DFT results

- ordered In0.5Al0.5N (R-3m): TASK calculated band gap 3.0 eV; vs experiment: In0.5Al0.5N (alloy, wurtzite, P63mc): optical gap 2.56 eV (film, sputtered on sapphire, degenerate n-type 10^20-10^21 cm-3, Burstein-Moss shifted)
- chalcopyrite FeAgSe2: DFT (LDA) (remark: doubtful: the gap is so narrow that the bands may be crossed or inverted) calculated band gap 0.1 eV; vs experiment: band gap 0.23 eV (chalcopyrite)
- MgBa3N2O (P4/mmm): evGW0@r2SCAN calculated band gap 0.7 eV
- SnGeTiO6 (P312): evGW0@r2SCAN calculated band gap 4.6 eV
- Zn3BeTe4 (P-4m2), +2.4% biaxial strain in the (100) plane: DFT-HSE06 calculated band gap 2.3 eV
- GaIn5N5As (P3m1): DFT-HSE06 calculated band gap 0.0 eV
- Cd5HgS4Te2 (R3): DFT (LDA) calculated band gap 0.0 eV
- TiVSiC3 (P3m1), +3.6% shear strain between [11-20] and [1-100]: DFT-PBEsol calculated band gap 0.0 eV
- AlRuIrTa (R3m): DFT-PBEsol calculated band gap 0.0 eV
- W3TaGeSi7 (P4mm): DFT-HSE06 calculated band gap 0.0 eV
- SnRb2Cl6 (P-3m1): DFT-r2SCAN calculated band gap 3.0 eV; vs experiment: SnRb2Cl6 (Fm-3m): optical gap 4.42 eV (powder, diffuse reflectance)
- InFe2Ta (Fm-3m): DFT-HSE06 calculated band gap 1.5 eV